Simulation summary

Mg3Ga2SnO8 in Cm, neutral O vacancy (site 2 of 8), 28-atom cell / GW (G₀W₀@r2SCAN) / calculated largest Eg near the Fermi energy: 2.645 eV / calculated energy separation between the highest filled and lowest empty states: 2.645 eV
FeCoPt2 in Cm, (010) surface, 6.7 Å film / r²SCAN / magnetic moment per atom: 1.54 Bohr magnetons per atom
GaZnAg in I4mm, Zn-site Cd, 1 out of 9 / PBEsol / near-Fermi-level density of states (DOS, window half-width ≈ 0.4 eV): 0.236 states/eV per atom
KTaN2 in I-42d, (110) surface, 8.2 Å film / sX-LDA / calculated Eg (direct): 1.457 eV [experimental value: bulk KTaN2 (Pbca): band gap = 2.5 eV (powder, diffuse reflectance)]
MgGaSnN3 in Cc, neutral Ga-on-Sn antisite, 36-atom cell / r²SCAN / average nearest-neighbor outward relaxation at the defect site: -0.091 Å / maximum atomic displacement in the host lattice: 0.113 Å
Fe3GaAl in R-3m, (10-11) surface, 4.2 Å film / PBEsol / surface energy σ: 2.07 J/m2
Mn5Si(110) surface in P4/mmm, film 5.8 angstroms in thickness / r²SCAN (remark: doubtful) / work function: 4.04 eV
MnBiSe3(010) surface in P2_1/m, film 5.5 angstroms in thickness / PBEsol / average distance from each atom to its closest neighbor: 2.494 Å / slab thickness between the outermost nuclei: 3.942 Å / minimum nearest-neighbour distance: 2.309 Å